Calculated properties

According to hybrid DFT (HSE06), UCoSb2 (P4/nmm) (remark: not the ground state; doubtful) has a volume of 22 A^3/atom. According to DFT (r2SCAN), TiFeN (P4/nmm) has a DOS near EF (about ±0.2 eV) of 0.445 states/eV per atom, a DOS spin polarization near EF of -21.94 %, a Hill-averaged shear modulus GH of 141.3 GPa, an aggregate Young's modulus Y (VRH) of 345.8 GPa, an elastic stiffness c11 of 383.5 GPa and an elastic stiffness c12 of 136.5 GPa. At the mTASK level, Cs2FeBrF6 (I4/mmm) (magnetic moments reversed on every other (101) plane) shows a net spin moment of 0.0 μB/atom. At the DFT (r2SCAN) level, Cd2Hg5S7 (R3m) shows a theoretical direct band gap of 0.161 eV. At the v2-sregTM level, GdVO3 (Pm-3m) (with the lattice vectors of PrVO3) (remark: doubtful) shows a net spin moment of 1.6 μB/atom. At the HSE06+BSE level, CaSnO3 (R-3) (shear strain of +2.25% between the [1-100] and [11-20] directions) shows a power reflection coefficient at 589 nm of 11.45 % and a refractive index at a wavelength of 589 nm of 2.023. According to PBEsol+DMFT, Mn3Fe2Co2 (Fmmm) has a theoretical band gap of 0.0 eV. At the PET-MAD-S 1.6 (machine-learned potential) level, R-Nb2O5 (+1.5% equibiaxial strain in (100)) shows a volume of 14 A^3/atom. In experiments on unstrained Nb2O5 (C2/m), the volume is 14.64 Å³/atom (diffraction). At the HSEsol+SOC level, Zr3TaC2 (Pm) shows a DOS near EF (about ±0.4 eV) of 0.494 states/eV per atom. According to r²SCAN+rVV10, MgSn2Cl6 (C2/m) has an E_form of -1.5 eV/atom. According to PET-MAD-S 1.6 (machine-learned potential), ordered Ge0.8125Si0.1875 (R3m) has an E_form of 0.0 eV/atom. According to HSE06+D3, Ag2TeI6 (R-3) has an electron band mass of 1.31 m₀.